DFT results

Calculations on tetragonal Sc4RuCo (#97) (pressure: 8 GPa) with PBEsol yield a cell volume per atom of 17.3 Å3/atom.

With SevenNet-0 (machine-learned potential), we obtain for tetragonal RuCo6Ni (#123) a cell volume per atom of 11.1 Å3/atom.

Calculations on elpasolite Cs2NaSmCl6 (pressure: 6 GPa) with PBEsol yield a cell volume per atom of 25.9 Å3/atom.

Calculations on monoclinic Mg2Pb2P3As (#5) with LDA yield a cell volume per atom of 26.5 Å3/atom.

With PET-OMat-S+D3(BJ) (machine-learned potential), we obtain for orthorhombic C2H3P (#36) (remark: doubtful: it relaxed to a cell whose proportions differ from the given one's by over 8%) a cell volume per atom of 13.0 Å3/atom.

With r²SCAN, we obtain for tetragonal TaRh2Al5 (#139) (pressure: 6 GPa) a cell volume per atom of 14.2 Å3/atom.

Calculations on Fe5GaAl2 (P4/mmm) with PBEsol yield a cell volume per atom of 11.2 Å3/atom.

With HSE06+D3, we obtain for trigonal Ga7AlTe2Se6 (#156) (pressure: 6 GPa) a cell volume per atom of 22.8 Å3/atom.

With PBEsol, we obtain for tetragonal Ni2AuIn (#123) a cell volume per atom of 14.1 Å3/atom.

Experimentally, C16H4Cl4N4 (P-1) has a volume of 12.89 Å³/atom (296 K, diffraction). Calculations on C16H4Cl4N4 (P-1) with r2SCAN+D3(BJ) yield a cell volume per atom of 12.5 Å3/atom.

With PET-MAD-S 1.6 (machine-learned potential), we obtain for WMo4Al3 (I4/mcm) a cell volume per atom of 15.3 Å3/atom.

With PBEsol, we obtain for trigonal TaMoSi2C4 (#156) (pressure: 6 GPa) a cell volume per atom of 11.4 Å3/atom.

With r²SCAN, we obtain for tetragonal Sr4CuAuAs2 (#123) (P4/mmm atomic arrangement with 33% mixed pairs) a cell volume per atom of 27.6 Å3/atom.

With CHGNet 0.3.0 (machine-learned potential), we obtain for trigonal MgHg2F6 (#162) a cell volume per atom of 14.8 Å3/atom.

With r2SCAN+rVV10, we obtain for MoSeTe (Cm) (-1.5% biaxial strain in the (100) plane) a cell volume per atom of 22.8 Å3/atom.

Calculations on tetragonal La3Ni2N6 (#139) (pressure: 1.5 GPa) with SevenNet-l3i5 (machine-learned potential) yield a cell volume per atom of 13.3 Å3/atom.

With r²SCAN, we obtain for SnPb2STe2 (Imm2) a cell volume per atom of 31.5 Å3/atom.

With PBEsol, we obtain for tetragonal SrLiSeF (#129) a cell volume per atom of 18.6 Å3/atom.

Calculations on rhombohedral VMnCo4Ga2 (#166) (R-3m atomic arrangement with 100% mixed pairs) with PET-OMat-S (machine-learned potential) yield a cell volume per atom of 11.8 Å3/atom.

Calculations on tetragonal Zr6FeNi (#139) with r²SCAN yield a cell volume per atom of 19.7 Å3/atom.

Calculations on rhombohedral MgAlInSnO6 (#146) with HSE06 yield a cell volume per atom of 10.9 Å3/atom.

Calculations on monoclinic K3AsP2 (#15) with r²SCAN yield a cell volume per atom of 33.0 Å3/atom.

Calculations on hexagonal Hf3Zr3RhSb2 (#189) with MS0 yield a cell volume per atom of 21.1 Å3/atom.

Calculations on orthorhombic Pb4SeS3 (#65) with r²SCAN yield a cell volume per atom of 27.4 Å3/atom.

Calculations on tetragonal AgCu (#123) (uniaxial strain ε = -0.75% along [110]) with OFR2 yield a cell volume per atom of 14.1 Å3/atom.

With r2SCAN-L, we obtain for tetragonal Ta4Mo3 (#139) (uniaxial strain ε = +1% along [100]) a cell volume per atom of 17.1 Å3/atom.

With PBEsol, we obtain for rhombohedral Ge7Si4C3 (#160) (biaxially strained by +0.8% in the (0001) plane) a cell volume per atom of 17.3 Å3/atom.

With PBEsol, we obtain for monoclinic SnGe2Si3N8 (#6) a cell volume per atom of 12.0 Å3/atom.

With r²SCAN, we obtain for ScPdSb2 (P4/nmm) a cell volume per atom of 21.6 Å3/atom.

Calculations on CH4N2O (P21212) (at 1 GPa) with rVV10 (remark: doubtful) yield a cell volume per atom of 7.6 Å3/atom.

Calculations on orthorhombic Ga5N2P2As (#44) (uniaxial strain ε = +2% along [010]) with MACE-MPA-0 (machine-learned potential) yield a cell volume per atom of 17.4 Å3/atom.

Calculations on SnSiO4 (Cmmm) with SevenNet-l3i5 (machine-learned potential) yield a cell volume per atom of 10.1 Å3/atom.